Calculated properties

DFT-r2SCAN run on Ti₅Pb₃ (P6₃/mcm), uniaxially strained by +2.4% along [0001] finished: calculated energy band gap = 0.00 eV
rVV10 run on PdSe (P6₃/mmc) finished: V/N = 19.4 A^3/atom; vs measured: PdSe (P42/mbc): volume = 19.50 Å³/atom (153 K, diffraction)